Simulation summary

Q: What does PET-OMat-S (machine-learned potential) give for PtNiGe (P63/mmc)?
A: The frequency of the lowest Γ-point optical mode (negative values denote imaginary frequencies) is 14.48 cm-1.

Task: estimate the r2SCAN+rVV10 result for PbSnCTe (No. 160).
Answer: average DOS within approximately ±0.2 eV of the Fermi level 0.325 states/eV per atom

Task: estimate the PBE result for Cd3PbSe4 (No. 221).
Answer: average DOS within approximately ±0.2 eV of the Fermi level 0.155 states/eV per atom

Task: estimate the PBE result for Sc6MgCdC2 (No. 225) (-1.5% biaxial strain in the (001) plane).
Answer: average DOS within approximately ±0.2 eV of the Fermi level 1.244 states/eV per atom and average in-plane stress (tensile positive) -2.438 GPa

Q: What does PBEsol give for LaZn (No. 221)?
A: The cell volume per atom is 25.1 Å3/atom.
In the lab, it shows a volume of 26.37 Å³/atom (diffraction).

Q: What does RPBE give for Au (Im-3m)?
A: The cell volume per atom is 18.5 Å3/atom.
Measurements on Au (Fm-3m) find a volume of 16.88 Å³/atom (293 K, diffraction).

Task: estimate the PBEsol result for MnCu3N (No. 123) (remark: not the ground state).
Answer: density ρ 7.808 g/cm³, mean distance to the closest neighbouring atom 2.061 Å, cell length a 3.807 Å, c-axis lattice parameter 3.810 Å and Cu-site bond distance averaged over the first neighbor shell 2.495 Å

Q: What does PBE give for SnWO5 (No. 6) (at 16 GPa)?
A: The calculated minimum direct band gap is 0.932 eV.

Task: estimate the r2SCAN+D3(BJ) result for Sc2ReO5 (No. 85).
Answer: cell volume per atom 10.9 Å3/atom

Task: estimate the PBEsol result for PbGe (No. 216) (+0.8% uniaxial strain along [111]).
Answer: cell volume per atom 31.5 Å3/atom

Task: estimate the PBEsol result for RuCu9Al2 (P-3m1).
Answer: heat of formation -0.01 eV/atom

Task: estimate the PBEsol result for CoCu3 (Pmmm).
Answer: d_max from Cu to its first coordination shell 2.551 Å

Q: What does PBEsol give for a 2D form of BiSb3S6?
A: The CBM depth below vacuum is 5.18 eV.

Q: What does HSEsol give for rhombohedral GeTe?
A: The calculated band gap is 0.64 eV.
Experimentally, it has an optical gap of 0.8 eV (crystalline, approximate absorption edge, probably Burstein-shifted above the true gap).

Task: estimate the WC result for ordered Hf0.25Zr0.75O2 (No. 3).
Answer: calculated minimum direct band gap 4.361 eV

Task: estimate the PBE result for rhombohedral perovskite BiAlO3 (remark: doubtful: it includes the strain energy of another functional's geometry).
Answer: heat of formation -1.92 eV/atom